Simulation summary

When alpha-PbO2-type GeO2 (-2% biaxial strain in the (010) plane) is calculated with MS-B86bl, the computed minimum direct band gap is 2.370 eV. Experimentally, unstrained GeO2 (rutile, P42/mnm) has an optical gap of 5.35 eV (direct-allowed transition).
When ε-SnAg3 [Pmmn, no. 59] (+1% biaxial strain in the (100) plane) is calculated with DFT-r2SCAN, the cell length a is 4.767 Å, the cell parameter along the b axis is 6.105 Å, the unit-cell parameter c is 5.223 Å, the ρ is 9.664 g/cm3, the average nearest-neighbour interatomic distance is 2.945 Å and the minimum first-shell distance around Sn is 2.959 Å. Measurements on SnAg3 (Pmmn) find a = 4.78, b = 5.968, c = 5.184 Å (diffraction, on the paper's own axes). Measurements on unstrained SnAg3 (Cu3Ti type (oP8), Pmmn) find a density of 9.93 g/cm³.